Computed values

Q: What does PBE give for MgHg4S5 (space group I-4m2) (remark: doubtful: the gap is so narrow that the bands may be crossed or inverted)?
A: The calculated bandgap energy is 0.0 eV.

Q: What does HSE06@PBE give for SiGeCO6 (space group P2)?
A: The calculated bandgap energy is 6.2 eV.

Q: What does PBE0 give for Sr2ScTaO6 (space group C2/c)?
A: The calculated bandgap energy is 5.8 eV.

Task: estimate the HSE06@PBE result for GaAlO3 (space group Cm) (+1.5% biaxial strain in the (100) plane).
Answer: calculated bandgap energy 4.9 eV
Experimentally, GaAlO3 (alloy, R-3c) has a band gap of 6.45 eV (film, XPS energy-loss onset).

Task: estimate the PBE result for NiCuIn2 (space group C2/m).
Answer: calculated bandgap energy 0.0 eV

Q: What does PBEsol give for a sheet of HfTiS6?
A: The calculated bandgap energy is 0.5 eV.

Task: estimate the WC result for Ti2Fe4SnC (space group P4/mmm) (at 10 GPa).
Answer: calculated bandgap energy 0.0 eV

Q: What does HSE06@PBE give for Zn2AsI (space group R3m) (+1% biaxial strain in the (0001) plane)?
A: The calculated bandgap energy is 1.2 eV.

Task: estimate the r2SCAN result for SrZrAl8 (space group C2/m).
Answer: calculated bandgap energy 0.0 eV

Task: estimate the GLLB-SC result for Au2GaAlS4 (space group I-4) (at 4.5 GPa).
Answer: calculated bandgap energy 1.4 eV

Task: estimate the WC result for Ir2Ni2SiGe (space group P3m1).
Answer: calculated bandgap energy 0.0 eV

Q: What does HSE06+D3(BJ)-ATM give for Al4SnO8 (space group C2/m)?
A: The calculated bandgap energy is 5.4 eV.

Q: What does HSE06@PBE give for Na2MgF4 (space group I4/mmm)?
A: The calculated bandgap energy is 8.1 eV.

Q: What does PBEsol0 give for ScAlIn2O6 (space group R3)?
A: The calculated bandgap energy is 4.8 eV.

Task: estimate the r2SCAN+D3(BJ) result for MgZnSn2O6 (space group R3).
Answer: calculated bandgap energy 2.6 eV

Task: estimate the GW (G0W0@PBEsol) result for ZnTe (space group F-43m) (+3% biaxial strain in the (001) plane).
Answer: calculated bandgap energy 1.9 eV
As measured, unstrained ZnTe (F-43m) has a band gap of 2.26 eV.

Task: estimate the SCAN result for Cd2PCl (space group R3m) (+1.6% biaxial strain in the (0001) plane).
Answer: calculated bandgap energy 0.0 eV

Q: What does LDA give for marcasite-type OsAs2?
A: The calculated bandgap energy is 0.6 eV.
Measurements on it find a band gap of 0.9 eV (C18).

Task: estimate the LDA result for wurtzite SiGe (space group P6_3mc) (+1.2% biaxial strain in the (11-20) plane).
Answer: calculated bandgap energy 0.3 eV
Experiment gives Si0.5Ge0.5 (alloy, amorphous) an optical gap of 1.45 eV (film, hydrogenated a-Si,Ge:H, about 50 at.% Ge, glow discharge, Tauc plot).

Q: What does HSEsol give for K4SbNbO6 (space group P3)?
A: The calculated bandgap energy is 3.9 eV.

Task: estimate the PBE result for ScNbVMo (space group Pm).
Answer: calculated bandgap energy 0.0 eV

Q: What does PBE give for CdZnO2 (space group R3m) (+0.5% biaxial strain in the (0001) plane) (remark: doubtful: so small a gap may close between the k-points)?
A: The calculated bandgap energy is 0.1 eV.

Task: estimate the HSE03 result for zinc blende BP (space group F-43m).
Answer: calculated bandgap energy 1.8 eV
Measurements on BP (F-43m) find a band gap of 2.0 eV (zinc blende).

Q: What does PBE+D3(BJ) give for MoSSe (space group P-6m2) (+3.6% shear strain between [1-100] and [11-20])?
A: The calculated bandgap energy is 0.7 eV.
Experiment gives MoSSe (P3m1) an optical gap of 1.68 eV (film, 1 layer, photoluminescence).